Computed values

B2NP (#160) / GGA-PBEsol / c44 177.4 GPa / Poisson's ratio (Voigt–Reuss–Hill average) 0.175 / empirically estimated Vickers hardness 27.89 GPa / v_L (polycrystal) 12.15 km/s / polycrystalline transverse sound velocity 7.627 km/s / Debye temperature from elastic constants 1215 K
ordered In0.25Ga0.5Al0.25Sb (#160) / PET-MAD-S 1.6 (machine-learned potential) / c44 22.72 GPa / Poisson's ratio (Voigt–Reuss–Hill average) 0.271 / empirically estimated Vickers hardness 3.826 GPa / v_L (polycrystal) 3.929 km/s / polycrystalline transverse sound velocity 2.204 km/s / Debye temperature from elastic constants 233.5 K
C2GaKO6 (#148) / SevenNet-0 (machine-learned potential) / c44 15.76 GPa / Poisson's ratio (Voigt–Reuss–Hill average) 0.274 / v_L (polycrystal) 5.287 km/s / polycrystalline transverse sound velocity 2.949 km/s / Debye temperature from elastic constants 421.9 K
Al2S4Sr (#97) / PET-MAD-S 1.6+D3(BJ) (machine-learned potential) / c44 28.81 GPa / Poisson's ratio (Voigt–Reuss–Hill average) 0.233 / v_L (polycrystal) 5.369 km/s / polycrystalline transverse sound velocity 3.168 km/s / Debye temperature from elastic constants 367.1 K
Mo3Nb (#225) / WC / c44 89.48 GPa / Poisson's ratio (Voigt–Reuss–Hill average) 0.309 / v_L (polycrystal) 6.330 km/s / polycrystalline transverse sound velocity 3.325 km/s / Debye temperature from elastic constants 440.8 K
Te4V (#124) / GGA-PBEsol / c44 7.16 GPa / Poisson's ratio (Voigt–Reuss–Hill average) 0.315 / v_L (polycrystal) 2.946 km/s / polycrystalline transverse sound velocity 1.532 km/s / Debye temperature from elastic constants 169.9 K
ordered AlP0.2Sb0.8 (#160) / PET-OMAD-S+D3(BJ) (machine-learned potential) / c44 25.32 GPa / Poisson's ratio (Voigt–Reuss–Hill average) 0.292 / empirically estimated Vickers hardness 4.318 GPa / v_L (polycrystal) 4.863 km/s / polycrystalline transverse sound velocity 2.637 km/s / Debye temperature from elastic constants 294.3 K
AuRu2Y3 (#123) / HSE / c44 45.73 GPa / Poisson's ratio (Voigt–Reuss–Hill average) 0.313 / v_L (polycrystal) 4.343 km/s / polycrystalline transverse sound velocity 2.266 km/s / Debye temperature from elastic constants 275.3 K
ZrTi2N3 (P4/nmm) / PET-OMat-S (machine-learned potential) / c44 116.6 GPa / Poisson's ratio (Voigt–Reuss–Hill average) 0.257 / v_L (polycrystal) 8.496 km/s / polycrystalline transverse sound velocity 4.856 km/s / Debye temperature from elastic constants 731.7 K
CsLiO (#129) / PET-OMat-S (machine-learned potential) / c44 1.54 GPa / Poisson's ratio (Voigt–Reuss–Hill average) 0.226
PtSrZn (#194) / SevenNet-l3i5 (machine-learned potential) / c44 22.17 GPa / Poisson's ratio (Voigt–Reuss–Hill average) 0.378 / v_L (polycrystal) 3.162 km/s / polycrystalline transverse sound velocity 1.401 km/s / Debye temperature from elastic constants 163.7 K
InLuZn (#189) / r²SCAN / c44 61.24 GPa / Poisson's ratio (Voigt–Reuss–Hill average) 0.226 / v_L (polycrystal) 3.985 km/s / polycrystalline transverse sound velocity 2.372 km/s / Debye temperature from elastic constants 283.2 K
BaLi2Te2 (#139) / PET-OMat-S+D3(BJ) (machine-learned potential) / c44 15.97 GPa / Poisson's ratio (Voigt–Reuss–Hill average) 0.270 / v_L (polycrystal) 3.398 km/s / polycrystalline transverse sound velocity 1.907 km/s / Debye temperature from elastic constants 209.9 K
Y3NiAl5 (P-62m) / SevenNet-0 (machine-learned potential) / c44 39.73 GPa / Poisson's ratio (Voigt–Reuss–Hill average) 0.320 / v_L (polycrystal) 5.299 km/s / polycrystalline transverse sound velocity 2.726 km/s / Debye temperature from elastic constants 334.2 K
Br4Cu2Zn (#121) / MACE-MPA-0+D3(BJ) (machine-learned potential) / c44 17.32 GPa / Poisson's ratio (Voigt–Reuss–Hill average) 0.309 / v_L (polycrystal) 2.721 km/s / polycrystalline transverse sound velocity 1.431 km/s / Debye temperature from elastic constants 163.4 K
RbMgAgTe2 (I-4m2) / PET-OMAD-S+D3(BJ) (machine-learned potential) / c44 12.64 GPa / Poisson's ratio (Voigt–Reuss–Hill average) 0.282 / v_L (polycrystal) 2.995 km/s / polycrystalline transverse sound velocity 1.649 km/s / Debye temperature from elastic constants 179.4 K
AgPt (#187) / PET-OMAD-S (machine-learned potential) / c44 28.59 GPa / Poisson's ratio (Voigt–Reuss–Hill average) 0.359 / v_L (polycrystal) 3.982 km/s / polycrystalline transverse sound velocity 1.868 km/s / Debye temperature from elastic constants 250.2 K
CsKSe (#216) / GGA-PBEsol / c44 3.95 GPa / Poisson's ratio (Voigt–Reuss–Hill average) 0.347 / v_L (polycrystal) 2.619 km/s / polycrystalline transverse sound velocity 1.267 km/s / Debye temperature from elastic constants 121.4 K
Li2Ca2PAs (P-6m2) / MACE-MPA-0 (machine-learned potential) / c44 34.52 GPa / Poisson's ratio (Voigt–Reuss–Hill average) 0.209 / v_L (polycrystal) 5.815 km/s / polycrystalline transverse sound velocity 3.526 km/s / Debye temperature from elastic constants 425.6 K
ordered Ba0.25Sr0.75S (#123) / PET-OMAD-S (machine-learned potential) / c44 21.24 GPa / Poisson's ratio (Voigt–Reuss–Hill average) 0.248 / v_L (polycrystal) 4.740 km/s / polycrystalline transverse sound velocity 2.743 km/s / Debye temperature from elastic constants 298.3 K
tetragonal PbTiO3 (P4mm) / PET-OMAD-S (machine-learned potential) / c44 54.05 GPa / Poisson's ratio (Voigt–Reuss–Hill average) 0.262 / v_L (polycrystal) 4.080 km/s / polycrystalline transverse sound velocity 2.318 km/s / Debye temperature from elastic constants 329.3 K [lab value: C44 = 65.1 GPa (Brillouin scattering), Poisson's ratio = 0.2 (perovskite, ceramic, approximate), Debye temperature = 337 K (polycrystal, calorimetric, specific heat)]
Ga2N4SiSr (#121) / PET-MAD-S 1.6 (machine-learned potential) / c44 119.9 GPa / Poisson's ratio (Voigt–Reuss–Hill average) 0.281 / v_L (polycrystal) 6.923 km/s / polycrystalline transverse sound velocity 3.822 km/s / Debye temperature from elastic constants 551.4 K
IrNi2 (#187) / r²SCAN (remark: doubtful) / c44 73.83 GPa / Poisson's ratio (Voigt–Reuss–Hill average) 0.323 / v_L (polycrystal) 5.295 km/s / polycrystalline transverse sound velocity 2.707 km/s / Debye temperature from elastic constants 392.2 K
Nb3W (#225) / GGA-PBEsol / c44 32.18 GPa / intraband plasma frequency ω_p (isotropic average) 8.734 eV / directionally averaged resistivity–mean free path product 4.829 10⁻¹⁶ Ω m² / Poisson's ratio (Voigt–Reuss–Hill average) 0.400 / v_L (polycrystal) 4.929 km/s / polycrystalline transverse sound velocity 2.015 km/s